DFT results

- NbMo (Pm-3m): PBE Poisson's ratio (Hill average) 0.335, longitudinal speed of sound in a polycrystal 5.896 km/s, transverse speed of sound in a polycrystal 2.937 km/s, elastic Debye temperature 383.3 K; vs experiment: Nb0.5Mo0.5 (alloy, bcc, Im-3m): Debye temperature 380 K (calorimetric)
- cubic BaZrO3 (Pm-3m), started as R3m: rigid-ion Morse (force field) Poisson's ratio (Hill average) 0.258, longitudinal speed of sound in a polycrystal 7.170 km/s, transverse speed of sound in a polycrystal 4.096 km/s, elastic Debye temperature 552.2 K; vs experiment: Poisson's ratio 0.31, Debye temperature 544 K (from elastic constants, ultrasonic pulse echo)
- La3InO (Pm-3m), on the lattice of Pr3InO: PBEsol Poisson's ratio (Hill average) 0.297, longitudinal speed of sound in a polycrystal 4.746 km/s, transverse speed of sound in a polycrystal 2.548 km/s, elastic Debye temperature 299.8 K
- cuprite (Cu2O): r2SCAN+D3(BJ) Poisson's ratio (Hill average) 0.487, longitudinal speed of sound in a polycrystal 4.637 km/s, transverse speed of sound in a polycrystal 0.736 km/s, elastic Debye temperature 107.5 K; vs experiment: Poisson's ratio 0.453 (Cu2O type, 293 K, Hill average from single-crystal elastic constants, ultrasonic pulse), longitudinal speed of sound 4.5 km/s (single crystal), Debye temperature 188 K (cuprite, 298 K)